First-principles data

1. triclinic As2SSe2 [#2], S(As)^{0} defect (next to 3 Se), 50-atom cell: HSE06+D3(BJ) calculated widest gap near the Fermi level 0.900 eV, calculated gap between filled and empty levels 0.000 eV [expt.: undoped As2SSe2 (amorphous): optical gap 1.62 eV (298 K, photon energy where absorption coefficient is about 8 cm-1, optical transmission)]
2. tetragonal BaMoO4: rMS-RPBEl calculated widest gap near the Fermi level 4.303 eV, calculated gap between filled and empty levels 4.303 eV [expt.: optical gap 4.3 eV (scheelite, powder, solid-state synthesis at 900 C, crystallite size 154 nm, UV-Vis absorption)]
3. 3R-ScCuO2, Ca(Sc) defect, 1 in 7: r2SCAN+D3(BJ) calculated widest gap near the Fermi level 2.715 eV, calculated gap between filled and empty levels 0.000 eV [expt.: undoped ScCuO2 (3-layer polytype, R-3m): optical gap 3.88 eV (powder, UV-vis absorption spectra)]
4. rhombohedral ZnCr2GeO6 [#146], Ga(Ge) defect, 1 in 4: r2SCAN+rVV10 calculated widest gap near the Fermi level 2.247 eV, calculated gap between filled and empty levels 0.000 eV
5. monoclinic Ge4SSe3 [#11], V(Se)^{0} defect (site 1 of 3), 32-atom cell: DD-r2SCANH calculated widest gap near the Fermi level 0.989 eV, calculated gap between filled and empty levels 0.989 eV [expt.: GeS0.25Se0.75 (alloy, Pnma): band gap 1.27 eV (nanostructure, diffuse reflectance)]
6. trigonal CaZrTeO6 [#149], S(O) defect, 1 in 18: HISS calculated widest gap near the Fermi level 3.927 eV, calculated gap between filled and empty levels 3.927 eV
7. Sb2S3, neutral Sb vacancy (3-fold site) in a sheet, 30-atom cell: HSE03 calculated widest gap near the Fermi level 0.924 eV, calculated gap between filled and empty levels 0.763 eV, net spin moment of the cell 1 μB, largest spin moment on one atom 0.194 μB
8. hexagonal Ga2S3, Pb(Ga) defect (site 2 of 2), 1 in 12: PBEsol calculated widest gap near the Fermi level 1.097 eV, calculated gap between filled and empty levels 0.168 eV [expt.: undoped Ga2S3 (α): band gap 3.42 eV (77 K, transmission and reflectivity)]
9. Cd4Zn2S5Te [P3m1], Ga substituting for Zn (next to 4 S), 1 in 6: r²SCAN calculated widest gap near the Fermi level 0.344 eV, calculated gap between filled and empty levels 0.000 eV
10. Fr2MnCl4 [I4/mmm], Te substituting for Cl (next to 1 Mn), 1 in 16: HSE06 calculated widest gap near the Fermi level 2.663 eV, calculated gap between filled and empty levels 1.206 eV, net spin moment of the cell 1 μB, largest spin moment on one atom 4.605 μB
11. orthorhombic MgMn2O4 [#70]: PBEsol calculated widest gap near the Fermi level 0.917 eV, calculated gap between filled and empty levels 0.917 eV
12. orthorhombic UMnO4 [#74], V(Mn)^{0} defect, 24-atom cell: PBE0 (remark: doubtful) calculated widest gap near the Fermi level 0.718 eV, calculated gap between filled and empty levels 0.000 eV
13. monoclinic BaWO4 [#15], S(O) defect, 1 in 16: HISS calculated widest gap near the Fermi level 5.324 eV, calculated gap between filled and empty levels 5.324 eV
14. orthorhombic BaYAgSSe2 [#63], Y(Ag)^{0} defect, 36-atom cell: PBEsol (remark: doubtful: the moment doesn't fit the electron count, so bands are partly filled on this k-mesh) calculated widest gap near the Fermi level 1.309 eV, calculated gap between filled and empty levels 0.000 eV
15. trigonal BaHfV2O8 [#164]: HSE06 calculated widest gap near the Fermi level 4.686 eV, calculated gap between filled and empty levels 4.686 eV
16. monoclinic Si [#11], V(Si)^{0} defect (site 3 of 9), 36-atom cell: HISS (remark: doubtful: the cell, or its vacuum, may be too small for this result) calculated widest gap near the Fermi level 1.421 eV, calculated gap between filled and empty levels 1.421 eV [expt.: undoped Si (Fd-3m): band gap 1.11 eV (300 K)]